First-principles data

Within HSE06 hybrid DFT, Sc2CoRh3Sn2 in Fmmm is found to have a density of states within about 0.2 eV of the Fermi level of 0.401 states/eV per atom.
trigonal W₂MoCo₂Si₄ in P3m1 was studied in r2SCAN meta-GGA, where its calculated band gap equals 0.00 eV.
rhombohedral RbRhS₂ in R3̄m was studied in DFT (PBEsol) (remark: doubtful), where its mean electronic relative permittivity equals 10.48 and its long-wavelength refractive index (mean over directions) equals 3.237.
Within DFT (PBEsol), TlAu2BiCl6 in R-3 (remark: doubtful: it relaxed to a cell whose proportions differ from the given one's by over 8%) is found to have a calculated band gap of 2.12 eV.
Within r2SCAN meta-GGA, orthorhombic Sr₃SiSe in Imma is found to have a formation energy of -1.05 eV per atom.
tetragonal FeSbO₄ in I4₁md (+2.4% (001) biaxial strain) was studied in r2SCAN+rVV10, where its calculated smallest direct gap equals 1.363 eV.
Within DFT (PBEsol), tetragonal CuZr₂Sb₃ in P4̄m2 (+2% (001) biaxial strain) is found to have a density of states within about 0.2 eV of the Fermi level of 0.567 states/eV per atom, an energy relative to the unstrained cell of 8.268 meV/atom and a mean in-plane stress, positive in tension of 3.183 GPa.
Within PBEsol+DMFT, Zr2OsCo in R-3m (-3% biaxial strain in the (110) plane) (remark: not the ground state) is found to have a calculated band gap of 0.00 eV.
trigonal CsInMo₂O₈ in P3̄m1 (under uniaxial strain of -2.4% in the [112̄0] direction) was studied in r2SCAN meta-GGA, where its volume equals 20.1 Å³ per atom.
FeCuNi5 in Imm2 was studied in SevenNet-0 (machine-learned potential), where its formation energy equals 0.02 eV per atom.
Within OFR2, monoclinic GdHO₂ in P2₁/m is found to have a largest spin moment on one atom of 6.649 μB.
Within DFT (PBEsol), triclinic Co₄FePtNi₁₂ in P1̄ is found to have a volume of 10.7 Å³ per atom.
Au6CuAl2 in C2/m was studied in DFT (PBEsol), where its formation energy equals -0.22 eV per atom.
trigonal NbW₃SSe₇ in P3m1 (under an applied pressure of 4.5 GPa) was studied in DFT-LDA, where its density of states within about 0.4 eV of the Fermi level equals 0.227 states/eV per atom.
tetragonal MgAu₂CoC in P4/mmm was studied in DFT (PBEsol), where its formation energy equals 0.27 eV per atom.
hexagonal La₃CuPbSe₇ in P6₃ was studied in PET-OMat-S (machine-learned potential), where its volume equals 27.1 Å³ per atom.
Within r2SCAN+D3(BJ), 2H-NbS₂ (starting from the 2H polytype with trigonal prismatic coordination) is found to have a density of 4.436 g/cm³, a mean distance to the nearest neighbour of 2.472 Å, a lattice constant a of 3.334 Å, a lattice constant c of 12.21 Å and a shortest distance from Nb to another atom of 2.472 Å. As measured, it has a density of 4.41 g/cm³ (hexagonal) and a = 3.31 Å (2H).
Within DFT (PBEsol), tetragonal YLuAu₄O₈ in I4̄ (at the lattice parameters of YLuCu₄O₈) is found to have a density of states within about 0.4 eV of the Fermi level of 0.502 states/eV per atom.
rhombohedral Au₂Mg₃ in R3̄m was studied in r2SCAN meta-GGA, where its formation energy equals -0.29 eV per atom.
InGaAl2P2SbAs in Cm (-2% biaxial strain in the (010) plane) was studied in r2SCAN meta-GGA, where its longest distance from Ga to its first shell of neighbours equals 2.554 Å and its strain normal to the (010) plane equals 1.372 %.
Within DFT (PBEsol), orthorhombic CsRbMgI₄ in Cmmm (remark: doubtful) is found to have a hole mass (harmonic mean over directions) of 1.071 m_e.
Within HSE06+D3(BJ), Zr3PtS8 in P-3m1 is found to have a calculated smallest direct gap of 2.021 eV.
MgSb2O6 in P-31m was studied in MACE-MPA-0 (machine-learned potential), where its volume equals 12.2 Å³ per atom. In the lab, MgSb2O6 (P42/mnm) shows a volume of 10.97 Å³/atom (diffraction).
Within r2SCAN+rVV10, Ge2Si7C3 in Cm (remark: doubtful: it includes the strain energy of another functional's geometry) is found to have a formation energy of 0.25 eV per atom.
tetragonal AuCd₂InS₄ in I4̄2m was studied in r2SCAN meta-GGA, where its lowest optical phonon at the zone centre (negative if imaginary) equals -29.06 cm⁻¹.
Ca5Pb4Al in P4/mmm (at 2 GPa) was studied in r2SCAN meta-GGA, where its density equals 6.361 g/cm³, its mean distance to the nearest neighbour equals 3.284 Å, its shortest distance from Al to its first shell of neighbours equals 3.151 Å, its longest distance from Al to its first shell of neighbours equals 3.151 Å and its change in volume equals -4.636 %.
Within rVV10, triclinic Pb₄H₆Cl₁₀Si₄ in P1̄ (under uniaxial strain of -3.6% in the [100] direction) is found to have a volume of 24.6 Å³ per atom.
Within MS0, tetragonal Ta₂Pt in I4/mmm is found to have a formation energy of -0.48 eV per atom.
cubic CoAl₂ in Fm3̄m was studied in SCAN+rVV10, where its formation energy equals -0.27 eV per atom.
Cu2SiSe3 in Cc (-0.8% biaxial strain in the (010) plane) was studied in DFT (PBEsol), where its electron effective mass equals 0.06 electron masses.
hexagonal PdCo₃ in P6̄m2 was studied in MACE-MPA-0 (machine-learned potential), where its formation energy equals 0.08 eV per atom.
Within HSE06 hybrid DFT, orthorhombic PtIrCu₂Al₂ in Fmm2 is found to have a formation energy of -0.20 eV per atom.